compound & space group & case & functional & remark & result & observed \\
\hline
tetragonal neodymium tetraboride & P4/mbm & - & DFT (r2SCAN) & - & atomic volume 11 Å^3/atom & volume 10.56 Å³/atom (diffraction) \\
2H-tin disulfide & P-3m1 & - & vdW-DF-cx & - & C33 25.8 GPa; C44 10.0 GPa; C66 46.4 GPa & C33 39 GPa (2H (also labelled 1T), trigonal berndtite, single crystal, 295 K, rho*v_L^2 from time-domain Brillouin scattering velocity) \\
BGO (bismuth germanate) & - & with r2SCAN cell and atomic positions & r2SCAN with independent particles and HSE06's gap, where absorption reaches 1 per μm & - & theoretical opt. band gap 4.99 eV & band gap 4.1 eV (eulytite, 298 K, approximate) \\
inverse spinel nickel ferrite & Imma & - & r2SCAN+rVV10 & without LO-TO splitting & ω$_{max}$(Γ) 681 cm^-1 & NiFe2O4 (inverse spinel, Fd-3m): highest zone-centre phonon 704 cm⁻¹ (single crystal, 300 K, polarized Raman spectroscopy) \\
orthorhombic PbFeO(BO$_3$) & Pnma & - & revPBE+D3 & D3 may have made this false; in its own antiferromagnetic order & total magnetic moment per atom 0.0 μB per atom & - \\
rock-salt barium selenide & - & - & vdW-DF3-opt2 & - & unit cell dimension a 6.585 Å & a = 6.59 Å (rock salt) \\
orthorhombic RbSb & P2$_1$2$_1$2$_1$ & - & HSE06+D3 & - & theoretical direct band gap 1.22 eV & band gap 0.88 eV \\
tetragonal lanthanum oxychloride & - & - & SCAN & - & atomic volume 19 Å^3/atom & volume 19.47 Å³/atom (293 K, diffraction) \\
P2Se5 & P21/c & - & HSE06+D3 & - & unit cell dimension a 6.831 Å; unit-cell parameter b 19.806 Å; length of lattice vector c 5.592 Å; angle β between lattice vectors a and c 113.67 ° & - \\
monoclinic Na$_2$CdGe$_2$S$_6$ & Cc & - & optB88-vdW & - & atomic volume 24 Å^3/atom & volume 23.93 Å³/atom (293 K, diffraction) \\
trigonal SrBi$_2$O$_6$ & P-31m & - & revPBE & - & theoretical band gap 1.2 eV & optical gap 2.0 eV (diffuse reflectance) \\
triclinic potassium dimolybdate & P-1 & - & r2SCAN+rVV10 & - & E$_f$ -2.3 eV per atom & - \\
β-RuP4 & P-1 & - & rev-vdW-DF2 & - & E$_f$ -0.5 eV per atom & - \\
rock-salt cerium monosulfide & - & - & vdW-DF2 & - & isotropic shear modulus 40.1 GPa; polycrystalline Young's modulus E 98.8 GPa; aggregate Poisson's ratio 0.232; C11 160 GPa; C12 12.0 GPa; C13 12.0 GPa & - \\
cubic Co$_2$TiSi & Fm-3m & - & LAK & - & spin moment at the Co site 1.35 μB; spin moment at the Ti site 0.32 μB & - \\
tetragonal LaNiO$_2$ & P4/mmm & - & RPBE & - & E$_f$ -2.0 eV per atom & - \\
rhombohedral thallium arsenic selenide & R3m & structure from r2SCAN with the rVV10 vdW correction & G0W0 from HSE06 & - & theoretical direct band gap 1.43 eV & band gap 1.3 eV \\
monoclinic K$_3$CdB$_5$O$_{10}$ & P2$_1$/c & with r2SCAN cell and atomic positions & r2SCANh & - & theoretical direct band gap 5.44 eV & - \\
Heusler Co$_2$TiSn & - & - & PBE+D3 & - & atomic volume 14 Å^3/atom & volume 13.91 Å³/atom (diffraction) \\
tetragonal scheelite bismuth vanadate & - & - & RPBE & of the electrons alone, at long wavelengths & refraction index 2.61; double refraction 0.217 & BiVO4 (phase not stated): refractive index 2.45 (at 670 nm, mean index) \\
HgIn2S4 & Fd-3m & - & DFT (PBE) & - & unit cell dimension a 11.053 Å & a = 10.812 Å (spinel) \\
C15 ZrZn$_2$ & - & - & PBE0 & - & Debye temperature θ$_D$ 411 K & Debye temperature 340 K (single crystal, calorimetric, T^3 term of the specific heat below 7 K) \\
titanium nitride & - & - & vdW-DF-cx & without LO-TO splitting & ω$_{max}$(Γ) 537 cm^-1 & - \\
inverse spinel copper ferrite & Imma & - & PBE0 & - & theoretical band gap 3.4 eV & - \\
hexagonal titanium diboride & - & - & vdW-DF3-opt2 & - & isotropic shear modulus 260 GPa; polycrystalline Young's modulus E 585 GPa; aggregate Poisson's ratio 0.124; C11 658 GPa; C12 70.7 GPa; C13 111 GPa & shear modulus 263 GPa (isotropic average), Young's modulus 551 GPa (298 K), Poisson's ratio 0.11 (AlB2 type), C11 660 GPa (single crystal, dynamic resonance), C12 48 GPa (single crystal, dynamic resonance), C13 101 GPa (hexagonal) \\
orthorhombic dicalcium cuprate & Immm & - & DFT-LDA & - & atomic volume 12 Å^3/atom & volume 12.56 Å³/atom (diffraction) \\
beta-germanium disulfide & P2$_1$/c & - & OFR2 & - & E$_f$ -0.4 eV per atom & formation enthalpy -125 kJ/mol (at 298 K, by fluorine bomb calorimetry) \\
RbCuZrSe3 & Cmcm & - & PBE0 & - & theoretical band gap 1.7 eV & band gap 0.95 eV (diffuse reflectance) \\
TlSe-type thallium indium diselenide & - & structure from r2SCAN with the rVV10 vdW correction & r2SCAN0 & - & theoretical direct band gap 1.99 eV & smallest direct gap 1.36 eV (TlSe type, single crystal, forbidden direct transition fit, optical absorption) \\
rhombohedral cesium germanium chloride & R3m & - & r2SCAN0 & - & theoretical direct band gap 3.94 eV & - \\
CoGa3 & P42/mnm & - & DFT (r2SCAN) & - & total magnetic moment per atom 0.0 μB per atom & - \\
orthorhombic strontium pyroniobate & Cmc2$_1$ & - & DFT (PBEsol) & - & E$_f$ -3.0 eV per atom & - \\